First-principles data

Pb3ZrTi2O9 [P4mm, no. 99] by PBE -> cell volume per atom 14.3 Å^3/atom
WC-type niobium nitride by PBE -> cell volume per atom 11.0 Å^3/atom; vs lab value: volume = 10.44 Å³/atom (diffraction)
SiGe2N4 [P21/m, no. 11], +1.5% biaxial strain in the (001) plane by LDA -> cell volume per atom 11.5 Å^3/atom
NaCu4Se3 [P4/mmm, no. 123] by r²SCAN -> cell volume per atom 18.3 Å^3/atom